First-principles data

alpha-SnS by HSE => calculated energy gap 1.18 eV; vs observed: band gap = 1.01 eV (powder, diffuse reflectance spectroscopy)
Ni2BiTe in P-6m2 by r2SCAN+rVV10 => G-modulus 43 GPa, Young's modulus of elasticity 115 GPa